* Ta3W2Mo (Cmmm): PET-OMat-S (machine-learned potential) volume per atom 17.0 A^3/atom
* MnRh2Sb (I4/mmm): OFR2 volume per atom 15.0 A^3/atom
* hexagonal Sr<sub>2</sub>Ni<sub>4</sub>Mg<sub>3</sub>Zn<sub>3</sub> (P6/mmm): OFR2 volume per atom 18.0 A^3/atom
* Sr3LaSe4 (Cmmm): r2SCAN volume per atom 30.0 A^3/atom
* Ti6PdSn (P3): r2SCAN volume per atom 16.9 A^3/atom
* hexagonal NbCo<sub>2</sub> (P6<sub>3</sub>/mmc), (10-10)-plane biaxial strain: -4.5%: PET-OMat-S (machine-learned potential) volume per atom 12.0 A^3/atom; vs experiment: unstrained NbCo2 (Fd-3m): volume 12.95 Å³/atom (diffraction)
* trigonal Au<sub>3</sub>Ag<sub>4</sub>Cu<sub>2</sub>In<sub>3</sub> (P3m1): PET-MAD-S 1.6 (machine-learned potential) volume per atom 18.0 A^3/atom
* monoclinic Ga<sub>4</sub>Al<sub>2</sub>P<sub>3</sub>As<sub>3</sub> (Pm), +3.6% uniaxial strain parallel to [100]: GFN1-xTB (tight binding) volume per atom 23.0 A^3/atom
* HfPd2In (P4/mmm): PET-OMat-S (machine-learned potential) volume per atom 18.0 A^3/atom
* orthorhombic Hf<sub>4</sub>Co (Ibam): PBEsol volume per atom 19.4 A^3/atom
* Mg2Ni2Si3 (C2/m), at 8 GPa: PBEsol volume per atom 13.1 A^3/atom
* cubic AuRh<sub>7</sub> (Fm-3m), +2.4% uniaxial strain parallel to [110]: r2SCAN volume per atom 14.3 A^3/atom
* tetragonal Ta<sub>5</sub>Hf<sub>4</sub>Ni (P4/mmm): HISS volume per atom 19.2 A^3/atom
* orthorhombic ZnTi<sub>2</sub>O<sub>4</sub> (Cmcm): SevenNet-0 (machine-learned potential) volume per atom 10.1 A^3/atom
* CdPb3Se4 (I-42m): MS-PBEl volume per atom 37.7 A^3/atom
* rhombohedral In<sub>4</sub>GaAs<sub>5</sub> (R-3m): r2SCAN volume per atom 22.2 A^3/atom
* triclinic BiSe<sub>2</sub> (P-1), at p = 2 GPa: PET-OMat-S+D3(BJ) (machine-learned potential) volume per atom 26.5 A^3/atom
* tetragonal Ca<sub>5</sub>Pb<sub>4</sub>Al (P4/mmm): r2SCAN+SOC volume per atom 28.8 A^3/atom
* tetragonal ZrNbV<sub>2</sub>Ge<sub>2</sub> (P4mm): PBEsol volume per atom 15.7 A^3/atom
* monoclinic TiSn<sub>2</sub>PtTe<sub>8</sub> (Cm): rev-vdW-DF2 volume per atom 28.8 A^3/atom
* orthorhombic Cd<sub>3</sub>CaO<sub>4</sub> (Cmmm), (001)-plane biaxial strain: +1%: MS-B86bl volume per atom 13.9 A^3/atom
* orthorhombic Re<sub>5</sub>In (Cmmm): optB88-vdW volume per atom 15.8 A^3/atom
* orthorhombic Sn<sub>3</sub>SiC (Ima2): r2SCAN volume per atom 20.9 A^3/atom
* paratellurite (TeO<sub>2</sub>), -1% uniaxial strain parallel to [001]: TM volume per atom 14.3 A^3/atom; vs experiment: unstrained TeO2 (P41212): volume 14.70 Å³/atom (diffraction)
* orthorhombic Ti<sub>4</sub>NbW<sub>3</sub>Cu<sub>4</sub> (Fmm2): PBEsol volume per atom 14.5 A^3/atom
* cubic Sr<sub>2</sub>NCl (Fd-3m): r2SCAN volume per atom 22.9 A^3/atom; vs experiment: Sr2NCl (R-3m): volume 22.81 Å³/atom (diffraction)
* cubic DyAgCu<sub>4</sub> (F-43m): PET-OMat-S (machine-learned potential) volume per atom 15.1 A^3/atom
* tetragonal MgCd<sub>2</sub>HgS<sub>4</sub> (I-42m), +1.6% uniaxial strain parallel to [100]: HSE06 volume per atom 24.9 A^3/atom
* orthorhombic Ag<sub>3</sub>AsS<sub>4</sub> (Pmn2<sub>1</sub>), (100)-plane biaxial strain: -1%: HSE06 volume per atom 22.8 A^3/atom; vs experiment: unstrained Ag3AsS4 (Pmn21): volume 22.33 Å³/atom (diffraction)
* rhombohedral ZnSbP (R3m): PBEsol volume per atom 19.9 A^3/atom
* Se (C2/m): r2SCAN+D3(BJ) volume per atom 27.3 A^3/atom; vs experiment: Se (P21/c): volume 29.81 Å³/atom (299 K, diffraction)
* Ti3Ga5 (Pmmm): PBEsol volume per atom 15.3 A^3/atom